How well do first-principles methods describe C6H4ClN3O4 (P21)?

Volume
- calculated, r2SCAN+rVV10: 10.64 Å³/atom
- measured: 11.03 Å³/atom (100 K, diffraction)